{"formula": "Bi1 N1 O1 Th2", "sg": "#119", "xc": "LAK", "volume [Å³/atom]": 22.6}
{"formula": "RbO4I", "sg": "I41/a", "xc": "DFT (PBEsol)", "volume [Å³/atom]": 19.2, "observed": "volume 19.04 Å³/atom (diffraction)"}
{"formula": "zircon-type NdCrO4", "xc": "MACE-MPA-0 (machine-learned potential)", "volume [Å³/atom]": 14.9, "observed": "volume 14.26 Å³/atom (diffraction)"}
{"formula": "YAgPb2S4", "sg": "P2/m", "xc": "r2SCAN meta-GGA", "volume [Å³/atom]": 23.9}
{"formula": "periclase (MgO)", "xc": "r2SCAN meta-GGA", "volume [Å³/atom]": 9.2, "observed": "volume 9.35 Å³/atom (300 K, diffraction)"}
{"formula": "Nb4 S2 Se2 Ta1", "sg": "#12", "xc": "PET-OMat-S (machine-learned potential)", "volume [Å³/atom]": 18.3}
{"formula": "Co-Pt-Ni compound Co4PtNi4", "sg": "#139", "xc": "PET-OMat-S (machine-learned potential)", "volume [Å³/atom]": 11.4}
{"formula": "Ba-Sr-Mg compound Ba3Sr3Mg2", "sg": "#12", "xc": "r2SCAN meta-GGA", "volume [Å³/atom]": 50.4}
{"formula": "zirconium palladium antimonide (Zr2PdSb3)", "sg": "#115", "xc": "r2SCAN meta-GGA", "volume [Å³/atom]": 22.5}
{"formula": "MgGa2Te4", "sg": "R-3m", "xc": "rVV10", "volume [Å³/atom]": 32.1}
{"formula": "Fe2 Hf1 Se4 Ti5 Zr6", "sg": "#8", "xc": "DFT (PBEsol)", "volume [Å³/atom]": 17.2}
{"formula": "Hg4 Po3 Te1", "sg": "#221", "xc": "DFT (PBEsol)", "volume [Å³/atom]": 28.7}
{"formula": "Ag7Cu2", "sg": "P-1", "xc": "r2SCAN meta-GGA", "volume [Å³/atom]": 16.0}
{"formula": "As1 Se5 Zr4", "sg": "#12", "xc": "SevenNet-0 (machine-learned potential)", "volume [Å³/atom]": 24.3}
{"formula": "Al5 Ga1 In2 S4 Te4", "sg": "#8", "xc": "r2SCAN+D3(BJ)", "volume [Å³/atom]": 27.0}
{"formula": "Co-Ni compound Co5Ni3", "sg": "#65", "xc": "MACE-MPA-0 (machine-learned potential)", "volume [Å³/atom]": 11.0}
{"formula": "Ag6 As1 Bi1 O8", "sg": "#146", "xc": "r2SCAN meta-GGA", "volume [Å³/atom]": 14.3}
{"formula": "lanthanum scandium oxide (LaScO3)", "sg": "#161", "xc": "MN15", "volume [Å³/atom]": 13.2, "observed": "LaScO3 (Pnma): volume 13.31 Å³/atom (diffraction)"}
{"formula": "Sb1 Sc2 Te1", "sg": "#194", "xc": "r2SCAN meta-GGA", "volume [Å³/atom]": 25.5}
{"formula": "BiSbWO6", "sg": "Cm", "xc": "DFT (PBEsol)", "volume [Å³/atom]": 13.5}
{"formula": "Ni-Cu-Al compound NiCu2Al", "sg": "#119", "xc": "EAM (force field)", "volume [Å³/atom]": 12.9}
{"formula": "magnesium beryllium sulfide (MgBe2S3)", "sg": "#9", "xc": "r2SCAN meta-GGA", "volume [Å³/atom]": 16.9}
{"formula": "potassium bromide (KBr)", "sg": "#160", "xc": "DFT (PBEsol)", "volume [Å³/atom]": 35.3, "observed": "KBr (Fm-3m): volume 35.94 Å³/atom (diffraction)"}
{"formula": "SrMg2CrN4", "sg": "Pmn21", "xc": "HSE06 hybrid DFT", "volume [Å³/atom]": 13.5}